First-principles data

CdO (space group No. 136) by PET-MAD-S 1.6 (machine-learned potential) → mean atomic volume 17 Å3/atom [lab value: CdO (Fm-3m): volume = 12.95 Å³/atom (diffraction)]
Ga2PAs (space group No. 156), same cell size and shape as Al2PAs by DFT (PBE) → calculated lowest direct band-gap energy E_dir 0.729 eV [lab value: GaP0.5As0.5 (alloy, F-43m): smallest direct gap = 2.04 eV (polycrystal, 1e+17 carriers per cm³, 300 K, electroreflectance)]
MoW2N3 (space group No. 190) by vdW-DF (remark: doubtful: the cell's symmetry or starting geometry may have kept it from a lower structure) → DOS within ~0.4 eV of EF 0.548 states/eV per atom
rock-salt PdH, biaxial ε∥ = +1.6%, (001) plane by WC → DOS within ~0.2 eV of EF 0.237 states/eV per atom, average Fermi velocity 7.647 10⁵ m/s, strain-induced change in total energy 1.605 meV/atom, average of the two in-plane principal stresses (tension taken as positive) 1.744 GPa
Ho2SmFe2Ga7 (space group Amm2) by DFT (PBE) → mean atomic volume 19 Å3/atom
Mg3Zn3Ga4N8 (space group C2), on the lattice of Mg3Zn3Al4N8 by DFT (PBE) → directional harmonic mean hole mass ⟨1/mh*⟩⁻¹ 1.198 m₀
In2AuSb3 (space group No. 164) by SevenNet-l3i5 (machine-learned potential) → min. optical phonon freq. at Γ (imag. as negative) 21.15 cm^-1
TaNbAsSb (space group No. 7) by PET-OMat-S (machine-learned potential) → min. optical phonon freq. at Γ (imag. as negative) 79.43 cm^-1
SbSBr (space group Pnma), +1.2% biaxial strain in the (100) plane by DFT (LDA) → directional harmonic mean hole mass ⟨1/mh*⟩⁻¹ 0.613 m₀, strain-induced change in total energy 1.414 meV/atom, average of the two in-plane principal stresses (tension taken as positive) 0.708 GPa
PtO2 (space group P63mc), -2% uniaxial strain along [1-100] by rev-vdW-DF2 → calculated lowest direct band-gap energy E_dir 1.863 eV
SiGe (space group No. 8) by GFN1-xTB (tight binding) → mean atomic volume 23 Å3/atom
Fe3Co2Ni (space group No. 65), [100] axis strained uniaxially by +1.5% by PET-OMat-S (machine-learned potential) → strain-induced change in total energy 0.958 meV/atom, uniaxial stress (tension positive) 1.688 GPa